Cs2Hg6S7 (P42nm): calculated and measured properties

Lattice constant c: calculated: PBEsol 4.155 Å; r2SCAN+rVV10 4.173 Å; r2SCAN+D4 4.188 Å; LDA 4.097 Å; BEEF-vdW 4.301 Å; AM05 4.191 Å; revTPSS 4.219 Å; vdW-DF2 4.368 Å; vdW-DF-cx 4.168 Å; PBE0 4.211 Å; revPBE 4.326 Å; PBE 4.257 Å; r2SCAN 4.21 Å; HSE06 4.214 Å | measured: 4.189 Å (tetragonal, 215 K)
Volume: calculated: BLYP 31.92 Å³/atom; r2SCAN-L 28.39 Å³/atom; PBEsol 26.97 Å³/atom; optB88-vdW 28.31 Å³/atom; HSE06 28.3 Å³/atom; PBE0 28.22 Å³/atom; LAK 29.62 Å³/atom; PBE 29.16 Å³/atom; revPBE 30.79 Å³/atom; SCAN 27.73 Å³/atom; LDA 25.82 Å³/atom; r2SCAN 28.07 Å³/atom; PBE+D3 27.59 Å³/atom; vdW-DF-cx 27.18 Å³/atom | measured: 27.62 Å³/atom (215 K, diffraction)
Band gap: calculated: SCAN 0.84 eV; PBEsol 0.62 eV; revPBE 0.59 eV; PBE0 2.05 eV; PBE+D3 0.69 eV; vdW-DF3-opt2 0.62 eV; r2SCAN 0.91 eV; AM05 0.64 eV; LDA 0.61 eV; GLLB-SC, on the r2SCAN+rVV10 structure 1.57 eV; revPBE+D3 0.78 eV; r2SCAN0, on the r2SCAN+rVV10 structure 2.35 eV; RPBE 0.58 eV; HSE06 1.43 eV | measured: 1.63 eV (single crystal, direct, undoped); 1.65 eV; 1.61 eV